First-principles data

Cs2Se3 (space group #36) by the study of doping limits (r²SCAN+rVV10, against HSE06's band edges) -> depth of the n-type pinning level below the bottom of the conduction band -0.25 eV, p-type doping limit above the VBM -0.55 eV
Y4As3S (space group #139) by r²SCAN -> bulk elastic modulus 86 GPa
Mg7Zn24SnO32 (space group #1) by r²SCANh -> calculated E_gap 1.81 eV
Gd2MoO6 (space group #15), neutral O vacancy defect by r²SCAN+U -> net moment change per monovacancy (ΔM_vac) 0.00 Bohr magnetons
LiPrO2 (space group #14) by r²SCAN -> volumetric mass density 5.89 g cm⁻³, energy relative to the most stable decomposition products -7 meV/atom
In2SnBr6 (space group #2) by r²SCAN+rVV10 -> volume 35.9 Å³ per atom
PrBi2O4Cl (space group #123) by vdW-DF-cx -> volume 17.3 Å³ per atom; vs lab value: volume 17.28 Å³/atom (diffraction)
CaSnF6 (space group #148) by r²SCAN -> volume 17.0 Å³ per atom
ZrGa (space group #63) by r²SCAN -> volumetric mass density 6.95 g cm⁻³, energy relative to the most stable decomposition products -53 meV/atom, E_coh per atom 4.99 eV/atom, total DOS at the Fermi energy 0.54 per eV per atom
Th2Al3Si4 (space group #64) by r²SCAN -> volumetric mass density 6.37 g cm⁻³, energy relative to the most stable decomposition products 52 meV/atom, E_coh per atom 4.96 eV/atom, total DOS at the Fermi energy 0.47 per eV per atom
LiPd6Zn2 (space group #136) by r²SCAN -> volume 14.0 Å³ per atom
VFeCoGa (space group F-43m) by r²SCAN -> volume 11.9 Å³ per atom
Sc4CuS2 (space group #194), neutral Cu vacancy defect by r²SCAN -> net moment change per monovacancy (ΔM_vac) 0.00 Bohr magnetons
LiGaS2 (space group #33) by r²SCAN+rVV10 -> calculated minimum direct band gap 3.66 eV; vs lab value: band gap 4.15 eV
MgZrO3 (space group #148) by r²SCAN -> optical dielectric constant calculated with r2SCAN 3.86
PrMnO4 (space group #14) by r²SCAN+rVV10 -> splitting between the lowest and next conduction bands at the conduction band minimum 0.06 eV, minimum energy spacing between the highest and second-highest valence bands near the band edge 0.00 eV, hole effective mass in the lightest direction 1.01 m0, effective hole mass m_h* along the direction of largest mass 5.31 m0, energy separation between the VBM and the opposite-spin valence band edge 1.5 eV, splitting between the top two valence bands at the VBM 0.00 eV
scheelite-type ScVO4 (space group #88) by r²SCAN+rVV10 -> surface energy γ of the (001) face with its energetically favored termination 0.921 J/m^2
BaZnIn3(100) (space group #107) by r²SCAN -> surface energy 0.68 J/m^2
Fe4Ti2O9 (space group #9) by r²SCAN -> highest magnetic moment on any atom 3.64 Bohr magnetons, μ_0M 0.00 T, energy change from FM to the most stable non-FM ordering -92 meV per magnetic atom
Ge3TeSe2 (space group P3m1) by r²SCAN+rVV10 -> elastic shear modulus 27 GPa, Young's modulus 67 GPa
Cu3AsSe2S2 (space group C2) by r²SCAN -> volumetric mass density 5.14 g cm⁻³, energy relative to the most stable decomposition products 24 meV/atom, E_coh per atom 3.42 eV/atom, total DOS at the Fermi energy 0.14 per eV per atom
monoclinic In2Ge2O7 by PBE0 -> calculated minimum direct band gap 4.62 eV, calculated E_g^SOC 4.62 eV, volumetric mass density 5.68 g cm⁻³, energy relative to the most stable decomposition products -27 meV/atom; vs lab value: band gap 4.43 eV
FeCuAl (space group #129), compare: mixture by LDA against the same mixture relaxed again -> formation energy with respect to competing phases (LDA) 5 meV/atom
Ba4Zr3O10 (space group #139) by DD-r²SCANH with spin-orbit coupling -> bandgap difference (lowest direct − fundamental, DD-r2SCANH) 0.16 eV
Fe2(C2O4)(HPO4)2·2H2O (space group #2) by r²SCAN+rVV10 -> bulk elastic modulus 42 GPa
CaTeO4 (space group #60) by r²SCAN -> ΔE_f -1.96 eV/atom
Li2W2O7 (space group #2) by r²SCAN -> elastic shear modulus 30 GPa, Young's modulus 77 GPa
CrSi35C36 (space group #156) by r²SCAN -> ΔE_f -0.26 eV/atom
Sc2MgO (space group R-3m) by PBEsol -> total magnetic moment per atom 0.00 Bohr magnetons per atom
Zr3NbC4 (space group R-3m), dilute Hf solute by r²SCAN -> dissolution energy of hafnium -2.25 eV, E_sol(Hf) at the solubility limit -0.06 eV, V(cell with one Hf solute) − V(pristine cell) 2.7 Å³
Ca2Zn12Al5 (space group #166) by LDA -> mean surface energy of the equilibrium morphology 1.048 J/m^2, proportion of the equilibrium particle surface occupied by the dominant facet type 30 %, particle flatness (Wulff model) 1, elongation of the Wulff polyhedron 1.05, equilibrium morphology sphericity 0.96, E_f of a 5 nm nanoparticle -0.056 eV/atom
Ga8Nb7SbO32 (space group Cm), (021) surface by r²SCAN -> surface energy 0.95 J/m^2